Crystal & Space group & Case & measured & Theory & Result \\
\hline
LiInGeTe4 & I-4 & - & - & r²SCAN+rVV10 & ρ_calc 5.18 g/cm3; E_hull (compound itself excluded from the hull) 10 meV/atom; cohesive energy Ec 3.06 eV atom⁻¹ \\
Li3RhH4 & Cmcm & - & - & the Wannier-Mott model (on r²SCAN's masses and permittivity) & Wannier exciton Bohr radius aX 16.8 Å; exciton binding energy in the hydrogenic Wannier model 0.048 eV \\
BaSb2Se2S2 & P-1 & - & - & DFT-r2SCAN & formation enthalpy -0.93 eV atom⁻¹ \\
LiNbB4 & P6/mmm & - & - & DFT-PBEsol & PBEsol temperature derivative of pressure at constant volume and 300 K 3.38 MPa/K \\
rock-salt ScSe & - & - & volume 20.09 Å³/atom (diffraction) & DFT-r2SCAN & atomic volume 20.4 Å3/atom \\
Na2InPb & Pmmm & - & - & DFT-PBEsol & ρ_calc 5.74 g/cm3; total DOS at the Fermi energy 0.42 per eV per atom \\
Sc2TaMoC4 & R-3m & - & - & isotropic Eliashberg theory in PBEsol & superconducting critical temperature Tc from the isotropic Eliashberg equations 11.2 K \\
AuGaO3 & Pmma & gap: HSE06, wavelength: 589, thickness: 500 & - & an independent-particle absorption spectrum with spin-orbit coupling (PBE, with HSE06's shift) & Abbe number including spin–orbit coupling 9.7 \\
Sc2WO6 & P321 & - & - & DFT-r2SCAN & atomic volume 11.7 Å3/atom \\
anti-La2O3-type Mg3Sb2 & - & - & hole mass 0.57 m_e (hexagonal, density-of-states) & r²SCAN+rVV10, averaged at 300 K & direction-averaged hole mass 0.28 m0 \\
Na3Ac3Se2S4 & P-3m1 & - & - & DFT-r2SCAN & clamped-ion dielectric permittivity ε(∞) 4.65; min. optical phonon freq. 25 cm^-1; highest Γ-point phonon frequency including LO–TO splitting 259 cm^-1; Na vibrational wavenumber (in phase with its own images) 132 cm^-1 \\
YInP2 & P3m1 & - & - & r²SCAN+rVV10 & calculated band gap 1.01 eV \\